BeGeN2 [P-4m2] | evGW0 | calculated E_gap: 5.05 eV [experimental value: BeGeN2 (Pmc21): band gap 4.9 eV (powder, diffuse reflectance)]
zirconium germanate [I41/amd], temperature: 300 | Boltzmann equation in r2SCAN | isotropic average of the lattice thermal conductivity tensor at room temperature (Boltzmann transport, r2SCAN meta-GGA): 13.95 W/(m K) | smallest principal value of the lattice thermal conductivity tensor at room temperature from the Boltzmann transport equation with r²SCAN: 13.07 W/(m K) | r2SCAN Boltzmann-transport lattice thermal conductivity anisotropy (highest/lowest direction) at room temperature: 1.20 | r2SCAN Boltzmann-equation mean phonon linewidth relative to frequency at room temperature: 1.37 % | relative coherence contribution to the lattice thermal conductivity at room temperature (BTE, r2SCAN): 3.66 %
TiCu2Se3 [C2/m] | HSE06 | calculated E_gap: 0.96 eV
Li2Y2MgHfZr3N8 [Cm] | r²SCAN | ΔH_f: -1.68 eV/atom
Hf4PdBa5O14 (100) [P4/m] | r2SCAN+rVV10 (remark: may be polar) | surface energy σ: 1.81 J m⁻²
Mn4CaO5 [C2/m] | r2SCAN+U | ΔH_f: -2.22 eV/atom
AgB3O5 [Pna21] | HSE06 | volume: 10.6 Å³ per atom
TaAs2 [C2/m], (111) surface | r2SCAN+rVV10 | work function Φ: 4.97 eV
Lu4SiAsSe2 [P2/m] | r²SCAN | ΔH_f: -1.62 eV/atom
Cs2LiCu5Se6 [Pmn21] | r²SCAN | ρ: 5.45 g/cm3 | decomposition energy (negative if stable): 20 meV atom⁻¹ | atomization energy per atom: 3.33 eV/atom | DOS at E_F: 0.68 per eV per atom
AuSn2 [P-3m1], (01-11) surface | r2SCAN+rVV10 | work function Φ: 4.39 eV
WMoSe4 [P-6m2] | r2SCAN+rVV10 | volume: 20.7 Å³ per atom